At the r2SCAN level, MgNi2Ge2O8 (P-3c1) shows a highest spin magnetic moment among all atomic sites of 1.960 Bohr magnetons.
According to PBE, Y3NiAlS7 (P63) (+2% biaxial strain in the (0001) plane, other dimensions held) (remark: not the ground state; doubtful) has a highest spin magnetic moment among all atomic sites of 0.123 Bohr magnetons.
At the MS2 level, LiVF3 (#148) shows a highest spin magnetic moment among all atomic sites of 2.411 Bohr magnetons.
According to PBE+U, Gd2V2MoCr4 (#14) has a highest spin magnetic moment among all atomic sites of 6.960 Bohr magnetons.
According to PBE, VTiNbO6 (#8) (-1.5% equibiaxial strain in (001)) has a highest spin magnetic moment among all atomic sites of 1.606 Bohr magnetons, a strain energy of 4.776 meV per atom and a ⟨σ∥⟩ (tension positive) of -4.063 GPa.
At the PBE0@PBE level, MoOS (#216) shows a highest spin magnetic moment among all atomic sites of 1.701 Bohr magnetons.
According to LDA, HMnO2 (#62) has a highest spin magnetic moment among all atomic sites of 3.644 Bohr magnetons.
According to PBE+U, Na2MnO2 (C2/c) has a highest spin magnetic moment among all atomic sites of 4.510 Bohr magnetons.
According to r2SCAN, Na2AgCoO3 (#2) has a highest spin magnetic moment among all atomic sites of 2.890 Bohr magnetons.
According to PBEsol, Cu2CoSnS4 (copper cobalt tin sulphide) (#42) (-1% equibiaxial strain in (001)) has a highest spin magnetic moment among all atomic sites of 1.838 Bohr magnetons, a strain energy of 1.116 meV per atom and a ⟨σ∥⟩ (tension positive) of -0.897 GPa.
According to PW91, Ta3Co8Al (#160) (P = 10 GPa) (remark: doubtful: the result may have an error that comes from the set-up or the analysis) has a highest spin magnetic moment among all atomic sites of 0.003 Bohr magnetons.
According to AM05, CdMnSb2 (#129) has a highest spin magnetic moment among all atomic sites of 3.462 Bohr magnetons.
At the r2SCAN level, BaNiInF7 (#15) shows a highest spin magnetic moment among all atomic sites of 1.760 Bohr magnetons.
According to SCAN, beta-H2NiO2 (initially P-3m1) has a highest spin magnetic moment among all atomic sites of 1.697 Bohr magnetons. In the lab, H2NiO2 (P-3m1) shows an ordered moment of 2 μB (beta, brucite type, powder, for Ni, neutron diffraction).
According to PBE, Ce2S2Te (#164) has a highest spin magnetic moment among all atomic sites of 0.949 Bohr magnetons.
At the PBEsol level, KMnH3 (#221) (ferromagnetic (001) planes stacked antiferromagnetically) shows a highest spin magnetic moment among all atomic sites of 3.403 Bohr magnetons and a ΔE vs. FM start of 16.16 meV per Mn atom.